formula & space group & system & lab value & method & remark & calculated maximum gap around the Fermi energy [eV] & calculated HOMO-LUMO gap [eV] \\
\hline
InAlP2 & P-4m2 & Cd substituting for Al, 1 in 8 & Al0.5In0.5P (alloy, F-43m): smallest direct gap = 2.69 eV (film, 5 K) & DFT (PBE) & - & 1.444 & 0.000 \\
Hf$_3$SnSe$_2$S$_6$ & - & neutral missing Se atom (V$_{\mathrm{Se}}$) in a sheet, 36-atom cell & - & r2SCAN meta-GGA & - & 0.863 & 0.863 \\
MgZnTe$_2$ & P3m1 & - & - & revPBE+D3(BJ) & - & 1.474 & 1.474 \\
InGaAl2Sb4 & Pm & - & - & HSE06@PBE & - & 0.784 & 0.784 \\
Sn$_4$Se$_5$S$_3$ & Cm & neutral Se antisite on the Sn site (Se$_{\mathrm{Sn}}$) (next to 3 S and 3 Se), 24-atom cell & - & HSE06@PBE & - & 1.088 & 1.088 \\
Al4PAs3 & R3m & Si substituting for Al (site 1 of 4), under +3% of biaxial strain in the (0001) plane ({111} on the underlying cubic axes), 1 in 16 & - & DFT-LDA & doubtful: the moment doesn't fit the electron count, so bands are partly filled on this k-mesh & 0.369 & 0.000 \\
monoclinic HfO$_2$ & - & Zr substituting for Hf (Zr$_{\mathrm{Hf}}$), 12.5% Zr & undoped HfO2 (P21/c): band gap = 5.9 eV & HSE06@PBE & - & 5.816 & 5.816 \\
LaTa$_3$O$_9$ & C2/m & - & LaTa3O9 (perovskite): band gap = 3.87 eV & HSE06@PBE & - & 4.168 & 4.168 \\
GaS & R$\bar{3}$m & In substituting for Ga (In$_{\mathrm{Ga}}$), 1 in 14 & GaS (3-layer polytype, R-3m): band gap = 2.55 eV (film, room-temperature photoluminescence) & HSE06@PBE & - & 2.197 & 2.197 \\
Ba$_2$SrTi$_3$O$_9$ & P3m1 & Fe substituting for Ti (Fe$_{\mathrm{Ti}}$) (site 3 of 3), 1 in 6 & - & DFT (PBE) & - & 0.809 & 0.000 \\
Pd$_3$P$_2$S$_8$ & P$\bar{3}$m1 & - & band gap = 2.0 eV (trigonal layered kagome, single crystal, optical transmittance) & vdW-DF-C09 & - & 1.352 & 1.352 \\
In3Al2As5 & R3m & Hg substituting for In (site 2 of 3), 1 in 12 & - & r2SCAN+rVV10 & doubtful: the moment doesn't fit the electron count, so bands are partly filled on this k-mesh & 0.394 & 0.000 \\